Crystal & Symmetry & Case & lab value & Functional & Remark & Result \\
\hline
Zr$_2$P$_4$O$_{13}$S(11-1) surface & C2, #5 & - & - & r2SCAN+rVV10 & may be polar & surface formation energy 1.3 J/m2 \\
Ru$_4$BeSi$_2$ & Pnma, #62 & - & - & r2SCAN & - & pressure coefficient of the highest zone-center phonon frequency 3.60 cm⁻¹ per GPa; Grüneisen parameter γ of the highest Γ-point mode 2.31; pressure-induced shift rate of the highest-frequency Raman peak 3.70 cm⁻¹ per GPa; minimum Grüneisen parameter of zone-center modes above 50 cm⁻¹ 1.27; bulk modulus from hydrostatic compression 264 GPa; highest Γ-point phonon frequency without LO–TO splitting 412 cm⁻¹ \\
Ta$_3$SeS$_8$ & P2$_1$/m, #11 & - & - & vdW-DF-cx & - & density ρ 6.72 g/cm^3; DOS at E$_F$ 0.236 per eV per atom \\
CdIn2TiO6 & R3 & - & - & r2SCAN, averaged at 300 K, over all directions & - & avg. m$_h$* 3.69 m₀ \\
Li$_2$HfTiRh$_2$GeSi & R3m, #160 & temperature: 900, bands: hse06, carriers: holes, doping: 19 & - & strained cells' stresses (r2SCAN) & - & longitudinal (P-wave) modulus fed into AMSET 261 GPa \\
Ba$_2$BiNbO$_6$ & R-3, #148 & - & Ba2BiNbO6 (double perovskite, R-3): band gap 2.8 eV (film, 300 K, UV-vis-NIR absorption) & HSE06 & - & calculated band gap 3.2 eV \\
BaIn$_4$Se$_7$ & Pmn2$_1$, #31 & temperature: 300 & - & Boltzmann equation in r2SCAN & - & Tr(κ$_L$)/3 at room temperature from DFT (r2SCAN) and the Boltzmann transport equation 0.40 W m-1 K-1; lowest directional κ$_L$ at room temperature (r2SCAN, phonon BTE) 0.32 W m-1 K-1; κ$_L$ anisotropy (max/min) at room temperature from the r²SCAN phonon BTE 1.47; mode-averaged phonon linewidth normalized by frequency at room temperature with the r2SCAN meta-GGA 3.7 %; proportion of the phonon thermal conductivity due to interband tunnelling at room temperature in r2SCAN 31 % \\
TiTaRu$_4$GaGe & P4/mmm, #123 & temperature: 300 & - & Boltzmann equation in r2SCAN & - & mean relative spectral width of the phonon modes at room temperature from Boltzmann transport theory at the r²SCAN level 0.29 %; off-diagonal fraction κ$_{OD}$/κ$_L$ at room temperature (BTE, r2SCAN) 0.96 % \\